Computed values

crystal, space group, case, theory, remark, result, expt.
Al3AsSb2, "I-4m2, no. 119", -, PBEsol+D3(BJ), -, effective mass of electrons 0.16 m_e, -
AlIn2N3, "Cmc21, no. 36", at 10 GPa, PBEsol+D3(BJ), -, calculated minimum direct band gap 0.892 eV, -
InGaAs2, P3m1, -, PET-OMat-S+D3(BJ) (machine-learned potential), -, E_f -0.19 eV per atom, -
AlGa2In3P6, "P31m, no. 157", +1% biaxial strain in the (0001) plane, PBEsol, -, strain component in the direction normal to (0001) -0.486 %, -
BiSbSe4Sn, "I-4m2, no. 119", -, rSCAN, doubtful: it includes the strain energy of another functional's geometry, E_f -0.26 eV per atom, -
Al2As3In, "I-4m2, no. 119", -, RPBE, -, cell volume per atom 26.0 Å³ per atom, -
C2MoN3Ti4, "R3m, no. 160", -, TPSS, doubtful: it includes the strain energy of another functional's geometry, E_f -1.25 eV per atom, -
anatase titanium(IV) oxide, -, +1.5% shear strain between [100] and [001], GFN1-xTB (tight binding), without LO-TO splitting, ω_max(Γ) 540 cm-1, "unstrained TiO2 (anatase, I41/amd): highest zone-centre phonon = 639 cm⁻¹ (powder, Raman)"
yttrium(III) fluoride, "Pnma, no. 62", +3% biaxial strain in the (001) plane, PBE, -, longest Y–X distance (X = first-shell neighbor) 2.410 Å; strain component in the direction normal to (001) -7.395 %, -
GeC2O6, C2, -, PBE, -, E_f -1.09 eV per atom, -
WRu, P4/mmm, -, PET-OMat-S (machine-learned potential), -, cell volume per atom 15.0 Å³ per atom, -
Br4InNa, "P3m1, no. 156", -1.5% uniaxial strain along [11-20], r2SCAN+D4, without LO-TO splitting, ω_max(Γ) 186 cm-1, -
Ca2V2CrO8, C2/m, -, PBE+U, -, max. atomic spin moment ms 2.920 μ_B, -
bcc indium metal, -, -, PBE, -, cell volume per atom 27.3 Å³ per atom, In (I4/mmm): volume = 25.49 Å³/atom (diffraction)
LaNaO6Sn2, "P4/mmm, no. 123", -, HSE06, -, calculated band-gap energy 3.30 eV, -
BiSb3S6, Cm, -, MACE-MPA-0+D3(BJ) (machine-learned potential), -, lowest Γ-point phonon frequency excluding acoustic modes (imaginary reported as negative) 49.83 cm-1, -